Pb2Al2Ba3 (Immm)
functional: MS2
calculated band gap: 0.0 eV

CdHgZnTe3 (Imm2), -1.5% biaxial strain in the (001) plane
functional: DFT-r2SCAN
lattice constant a: 4.451 Å
lattice constant b: 4.461 Å
lattice constant c: 19.71 Å
density: 6.458 g/cm³
mean distance to the nearest neighbour: 2.741 Å
shortest distance from Te to its first shell of neighbours: 2.664 Å

Ba2SrSO6 (Fm-3m)
functional: DFT-PBEsol
density: 6.048 g/cm³
mean distance to the nearest neighbour: 2.002 Å
lattice constant a: 8.136 Å
mean distance from the S site to its 6 nearest neighbours: 1.694 Å

rutile HfO2
functional: DFT-PBE
calculated smallest direct gap: 3.856 eV
experiment: HfO2 (monoclinic, P21/c): smallest direct gap = 5.61 eV (powder, 300 K, diffuse reflectance)

3R-GaSe, -1.2% biaxial strain parallel to (0001)
functional: PET-OMAD-S+D3(BJ) (machine-learned potential)
volume: 22 Å³ per atom
experiment: unstrained GaSe (P63/mmc): volume = 24.13 Å³/atom (diffraction)

Ge2Y2Te5 (P-3m1)
functional: PET-OMat-S (machine-learned potential)
remark: doubtful: it includes the strain energy of another functional's geometry
formation energy: -0.8 eV per atom

GaSb, fixed InSb cell
functional: PET-MAD-S 1.6 (machine-learned potential)
shear modulus (Hill average): 25.30 GPa
Young's modulus (Hill average): 56.25 GPa
elastic constant C11: 51.14 GPa
elastic constant C12: 10.63 GPa
elastic constant C44: 29.37 GPa
Poisson's ratio (Hill average): 0.112
experiment: unstrained GaSb (phase not stated): shear modulus = 34.2 GPa (isotropic average); unstrained GaSb (sphalerite, F-43m): Young's modulus = 76 GPa; unstrained GaSb (zincblende, F-43m): Poisson's ratio = 0.31

Bi2In2Pd3Co3 (Pmm2), +2% biaxial strain parallel to (010)
functional: DFT-PBEsol
lattice constant a: 4.476 Å
lattice constant b: 5.245 Å
lattice constant c: 7.760 Å
density: 10.42 g/cm³
mean distance to the nearest neighbour: 2.534 Å
shortest distance from Co to its first shell of neighbours: 2.425 Å

Chevrel phase CaMo6S8, uniaxial strain ∥ [0001]: -1.6%
functional: GFN1-xTB (tight binding)
volume: 18 Å³ per atom

InBAsSb (Pmm2), +0.5% biaxial strain parallel to (001)
functional: PET-MAD-S 1.6 (machine-learned potential)
remark: doubtful: it relaxed to a cell whose proportions differ from the given one's by over 8%
energy relative to the unstrained cell: 0.321 meV/atom
mean in-plane stress, positive in tension: 0.465 GPa

Ni4GeSi3 (R3)
functional: PET-OMat-S (machine-learned potential)
bulk modulus: 163 GPa

SnGe3 (P-3m1)
functional: GFN1-xTB (tight binding)
lowest optical phonon at the zone centre (negative if imaginary): 29.30 cm⁻¹

Al3GaP4 (P-43m)
functional: DFT-PBEsol
remark: without LO-TO splitting
highest zone-center phonon frequency: 434 cm⁻¹

InBaO2I (Cmcm)
functional: PBE+D4
volume: 26 Å³ per atom

NaCl-type GaN
functional: DFT-PBE
volume: 10 Å³ per atom
experiment: GaN (P63mc): volume = 11.52 Å³/atom (diffraction)

WAlN2 (P-3m1)
functional: vdW-DF-C09
formation energy: -1.0 eV per atom